Simulation summary

Compound & Space group & Theory & Remark & Volume per atom [Å^3/atom] & measured \\
\hline
MgPtAs & F-43m & r²SCAN & - & 18.5 & - \\
LiKSe & P4/nmm & vdW-DF & - & 25.9 & volume 24.62 Å³/atom (diffraction) \\
NiCoRu$_{6}$Mo$_{4}$ & Cm & r²SCAN & - & 13.7 & - \\
RuLaBa$_{2}$S$_{6}$ & Fm$\bar{3}$m & r²SCAN & not the ground state & 26.3 & - \\
Ti4Ru8Sn3Ge & Pm-3m & PBEsol & - & 14.7 & - \\
AlInS$_{3}$ & C2/m & rVV10 & - & 23.7 & - \\
Ni$_{2}$Co$_{2}$Ce$_{3}$LaN$_{2}$ & Fmmm & SevenNet-l3i5 (machine-learned potential) & - & 17.8 & - \\
BaY2S3 & C2/m & r²SCAN & - & 24.2 & - \\
Pd$_{3}$Au$_{4}$FeMn & Cm & PET-OMat-S (machine-learned potential) & - & 16.1 & - \\
PtPdK$_{2}$RbCsTe$_{4}$ & P1 & r²SCAN & - & 35.2 & - \\
BaSiGe & P2/c & r²SCAN & - & 26.7 & - \\
Pt$_{2}$ZrS$_{2}$Se$_{4}$ & Cm & HSE06+D3 & - & 21.9 & - \\
CuAg$_{4}$ & P4/mmm & r2SCAN+rVV10 & - & 15.8 & - \\
Bi$_{7}$Hf$_{4}$Sb & I$\bar{4}$2m & r²SCAN & - & 26.6 & - \\
CrTi$_{2}$Hf$_{2}$N$_{4}$ & Cm & PBEsol & - & 10.9 & - \\
CdBa$_{2}$P$_{2}$ & Cmc2$_{1}$ & PET-OMAD-S (machine-learned potential) & - & 29.6 & - \\
SnCu$_{4}$Pt$_{3}$ & P$\bar{1}$ & SevenNet-l3i5 (machine-learned potential) & - & 14.5 & - \\
RbCs$_{2}$I$_{3}$ & Immm & r²SCAN & - & 56.3 & - \\
SiGe & Cm & PET-OMat-S (machine-learned potential) & - & 21.9 & - \\
SnVS$_{4}$ & Pmn2$_{1}$ & rVV10 & - & 21.3 & - \\
Ca$_{4}$Zn$_{2}$N$_{2}$BiSb & I4/mmm & PET-OMAD-S (machine-learned potential) & - & 19.6 & - \\
Zr$_{4}$ScN$_{5}$ & I4/m & r²SCAN & - & 11.9 & - \\
Ni$_{4}$RhW & F$\bar{4}$3m & r²SCAN & - & 11.6 & - \\
AlIn$_{6}$Mg$_{5}$ & Immm & r2SCAN+rVV10 & - & 22.2 & - \\
Pb$_{4}$BaTe$_{2}$S$_{3}$ & Imm2 & PBEsol & - & 30.0 & - \\
CuV$_{5}$ & P2/m & r²SCAN & - & 13.0 & - \\
Zn$_{2}$Rh$_{2}$Sr & I4/mmm & r2SCAN+D3(BJ)-ATM & - & 18.7 & - \\
Ga$_{2}$Ni$_{12}$WTa & I4/mmm & r²SCAN & - & 11.4 & - \\
Zn$_{2}$Si$_{2}$As$_{3}$P & C2 & PBEsol & - & 20.7 & - \\
Sc$_{6}$GeTe$_{5}$ & C2/m & r²SCAN & - & 24.9 & - \\
MnSrSb$_{2}$ & P4/nmm & PBEsol & not the ground state & 26.1 & - \\
HfTaCN & P3m1 & r²SCAN & - & 11.4 & - \\